Ba2ZnBi2 (Ibam): calculated and measured properties

Volume: calculated: MACE-MPA-0 (machine-learned potential) 38.59 Å³/atom; r2SCAN+rVV10 37.22 Å³/atom; DFT-PBEsol 36.36 Å³/atom; PBEsol+D3(BJ) 34.69 Å³/atom; PBE+D3(BJ) 37.9 Å³/atom; DFT-HSE06 37.95 Å³/atom; r2SCAN+D3(BJ) 37.24 Å³/atom; PET-MAD-S 1.6 (machine-learned potential) 38.13 Å³/atom; PET-OMAD-S (machine-learned potential) 36.56 Å³/atom; PET-OMat-S (machine-learned potential) 39.04 Å³/atom; SevenNet-l3i5 (machine-learned potential) 38.93 Å³/atom; DFT-r2SCAN 37.98 Å³/atom; PBE+D3 38.47 Å³/atom; DFT-PBE 38.63 Å³/atom | experiment: 36.96 Å³/atom (200 K, diffraction)